First-principles data

Crystal	Symmetry	System	Theory	V/N [Å³ per atom]	experiment
Ni3Sn	I4/mmm	-	r2SCAN	12.6	Ni3Sn (Fm-3m): volume 13.37 Å³/atom (diffraction)
Ag₂CuS₄Sb	I4̄2m	-	PBEsol	21.7	-
AlGa₃P₂Sb₂	P3m1	-	HSE06	24.6	-
AlAs₂B₃P₂	P3m1	under biaxial strain of +1% in the (0001) plane	GFN1-xTB (tight binding)	14.7	-
InN₄ScY₂	Cmmm	under biaxial strain of -2.4% in the (001) plane	TM	13.0	-
CaF₄Hg	P4/mmm	(1,1) superlattice	LDA	13.1	-
Cu₂GePSr	I4mm	-	MACE-MPA-0 (machine-learned potential)	17.8	-
CuLaSb	P6₃/mmc	-	PET-OMat-S (machine-learned potential)	24.8	-
C₄GePb₂Si₂Sn	P1	-	mBEEF	16.1	-
Ag₂BaS₄Si	I222	-	r2SCAN	23.2	-
Sn2HfTe6	C2/m	-	optPBE-vdW	33.4	-
RbAcSe2	P63/mmc	-	HSE06	36.7	-